(112̄0)-oriented B₃P₂As surface (P3m1, no. 156), 4.9 Å film
functional: r²SCAN
remark: doubtful
work function: 5.8 eV

NiC₄N₆ (P4₂/mnm, no. 136)
functional: HSE
theoretical widest gap near the Fermi level: 4.291 eV
theoretical gap between filled and empty levels: 4.291 eV
largest spin moment on one atom: 1.715 μB
expt.: NiC4N6 (Pnnm): ordered moment 2.21 μB (for Ni, neutron powder diffraction)

W₃O₈ (P2/c, no. 13), niobium-for-tungsten substitution (site 1 of 2), 1 in 12
functional: GGA-PBEsol
substitution energy: -2.2 eV

Ni₆ZnGe (P4/mmm, no. 123)
functional: r²SCAN
density of states within about 0.4 eV of the Fermi level: 0.693 states/eV per atom
spin polarisation near the Fermi level: -47.93 %
largest spin moment on one atom: 0.343 μB